First-principles data

AlB₃N₄ (Imm2, No. 44), at 6 GPa | GLLB-SC | calculated smallest direct gap 4.634 eV
GaAlNP (Pmm2, No. 25) | PBE | volume 15.5 Å³/atom
ordered MoTe₁.₅S₀.₅, nanosheet | PBEsol | calculated band gap 1.11 eV
AuCu3-type YPt₃ | PBE | lowest optical phonon at the zone centre (negative if imaginary) 113.0 cm⁻¹
PtNi₃Si₄ (platinum nickel silicide) (R3, No. 146), +2.4% uniaxial strain along [0001], other dimensions held | LDA | mean distance to the nearest neighbour 2.364 Å | shortest distance from Si to its first shell of neighbours 2.341 Å | longest distance from Si to its first shell of neighbours 3.001 Å
Hg₇S₅Se₂ (R3m, No. 160) | Stillinger-Weber (force field) | bulk modulus 63 GPa
rock-salt TiN (Fm-3m, No. 225), -1% uniaxial strain along [001] | PBE | calculated band gap 0.00 eV; vs measured: unstrained TiN (rock-salt (B1), Fm-3m): band gap = 0 eV (a metal, no gap)
BaTiTe2H2 (Pmm2), +2.25% biaxial strain in the (100) plane, other dimensions held | PBE (remark: without LO-TO splitting) | highest zone-center phonon frequency 1258 cm-1
LaYAl₂O₆ (lanthanum yttrium aluminum oxide) (I-42m, No. 121) | r2SCAN (remark: doubtful: it includes the strain energy of another functional's geometry) | formation energy -3.66 eV/atom
SnZn3O4 (P3m1) | LAK (remark: doubtful: it includes the strain energy of another functional's geometry) | formation energy -1.54 eV/atom
LiBiCl6 (R-3) | PET-MAD-S 1.6 (machine-learned potential) | formation energy -0.99 eV/atom
MgCu₇O₈ (magnesium copper oxide) (Pm, No. 6) | PBEsol | volume 11.2 Å³/atom
theta-Al₂O₃ | PBEsol | lattice constant a 11.81 Å | lattice constant b 2.919 Å | lattice constant c 5.635 Å | density 3.593 g/cm³ | mean distance to the nearest neighbour 1.791 Å | β of the conventional cell 104.1 °; vs measured: a = 11.795, b = 2.91, c = 5.621 Å (powder, diffraction structure refinement, on the paper's own axes), density = 3600 kg/m³, or 3.6 g/cm³ (θ, approximate value)
ordered Sn₁.₅Ge₀.₅C (P3m1, No. 156), at 4 GPa | r²SCAN+rVV10 | density of states within about 0.4 eV of the Fermi level 0.177 states/eV per atom
V-Pt-Ni compound VPtNi (Imm2, No. 44), +1% uniaxial strain along [100] | PBEsol | lattice constant a 2.679 Å | lattice constant b 3.591 Å | lattice constant c 7.921 Å | density 13.28 g/cm³ | mean distance to the nearest neighbour 2.572 Å | shortest distance from V to its first shell of neighbours 2.560 Å
In₆PAs₅ (P3m1, No. 156) | SCAN | calculated band gap 0.21 eV
Ti₅AlI₂ (titanium aluminum iodide) (I4/mmm, No. 139), -1% uniaxial strain along [001] | LDA | energy relative to the unstrained cell 0.338 meV/atom | uniaxial stress, positive in tension -0.495 GPa
CoSi₂ (cobalt silicide) (I4/mmm, No. 139) | PBE | volume 12.0 Å³/atom; vs measured: CoSi2 (Fm-3m): volume = 12.87 Å³/atom (diffraction)
ordered Cd₀.₄Zn₀.₆S (R3m, No. 160), +3.6% biaxial strain in the (0001) plane, other dimensions held | PET-OMAD-S (machine-learned potential) | energy relative to the unstrained cell 24.10 meV/atom | mean in-plane stress, positive in tension 4.676 GPa
ferberite (FeWO₄) | r2SCAN | density of states within about 0.4 eV of the Fermi level 0.408 states/eV per atom | spin polarisation near the Fermi level -99.41 % | largest spin moment on one atom 3.716 μB; vs measured: ordered moment = 4.75 μB (for Fe, 30 K, neutron powder diffraction)
ordered Sn₀.₀₆₂₅Ge₀.₃₁₂₅Si₀.₆₂₅ (P1, No. 1) | PET-MAD-S 1.6 (machine-learned potential) | volume 21.7 Å³/atom
ordered InP₀.₆As₀.₄ (R3m, No. 160), +2.4% biaxial strain in the (0001) plane, other dimensions held | PBEsol | energy relative to the unstrained cell 13.28 meV/atom | mean in-plane stress, positive in tension 3.184 GPa
Al₂InN₃ (aluminum indium nitride) (P-3m1, No. 164), -2% biaxial strain in the (0001) plane | LDA | mean electron effective mass 0.37 m_e
InGa3NSb3 (R3m) | PET-OMAD-S (machine-learned potential) | bulk modulus 62 GPa
HfZrVN₃ (hafnium zirconium vanadium nitride) (P3m1, No. 156), on the lattice of HfZrNbN3 | PBE+D3(BJ)-ATM+SOC | density of states within about 0.4 eV of the Fermi level 0.523 states/eV per atom
Pb₃ZrTi₂O₉ (lead zirconium titanium oxide) (Pmm2, No. 25) | PBE | volume 14.4 Å³/atom
Ta₂V₃CN₄ (I4/mmm, No. 139) | r2SCAN (remark: doubtful: it includes the strain energy of another functional's geometry) | formation energy -0.99 eV/atom
cotunnite-type SrH₂, -3.6% biaxial strain in the (001) plane | TPSS | mean electron effective mass 0.57 m_e
L12 Fe₃Pt (Pm-3m, No. 221) | PBEsol | net magnetic moment 2.03 μB/atom; vs measured: saturation moment per atom = 2.2 μB (Cu3Au (L1_2) type, ordered, extrapolated to 0 K, magnetization)
tetragonal ZrOS, -1% uniaxial strain along [110] | PBE | energy relative to the unstrained cell 1.087 meV/atom | uniaxial stress, positive in tension -2.525 GPa
Cu-Au-In compound Cu₂AuIn (F-43m, No. 216) | PBEsol | density 11.89 g/cm³ | mean distance to the nearest neighbour 2.710 Å | lattice constant a 6.258 Å | mean distance from the In site to its 8 nearest neighbours 2.710 Å
Sr₂MnF₆ (strontium manganese fluoride) (Cmce, No. 64) | PBE+U | net magnetic moment 0.00 μB/atom